Calculated properties

BeCdSeTe (No. 25) ([001] axis strained uniaxially by +0.5%) was studied in DFT-r2SCAN, where its volume equals 25 Å³ per atom.

K2AuBr2Cl2 (No. 65) ((001) plane strained biaxially by -1%) was studied in vdW-DF3-opt1, where its volume equals 29 Å³ per atom.

A15 Nb3Au was studied in DFT-PBEsol, where its volume equals 17 Å³ per atom. Measurements on it find a volume of 17.56 Å³/atom (diffraction).

Within DFT-HSE06, Y2ZrTaAs2 (No. 71) is found to have a volume of 21 Å³ per atom.

Within OFR2, VRuAgAu (No. 47) (remark: doubtful) is found to have a volume of 15 Å³ per atom.

CaAgZn2 (No. 166) was studied in DFT-PBEsol, where its volume equals 21 Å³ per atom.

A-type yttria ((0001) plane strained biaxially by +2.4%) was studied in DFT-PBEsol, where its volume equals 14 Å³ per atom. In experiments on unstrained Y2O3 (Ia-3), the volume is 14.87 Å³/atom (diffraction).

ZrWGe2Si2 (No. 99) was studied in PET-OMAD-S (machine-learned potential), where its volume equals 15 Å³ per atom.

Within OFR2, CaMgZnAl (No. 216) (3 GPa) is found to have a volume of 19 Å³ per atom.

Within AM05, Rb2NaTiOF5 (No. 107) is found to have a volume of 16 Å³ per atom.

Within DFT-r2SCAN, LiYS2 (No. 141) ((001) plane strained biaxially by +0.8%) is found to have a volume of 21 Å³ per atom.

Si5CGe4 (I-4m2) (at 6 GPa) was studied in DFT-r2SCAN, where its volume equals 18 Å³ per atom.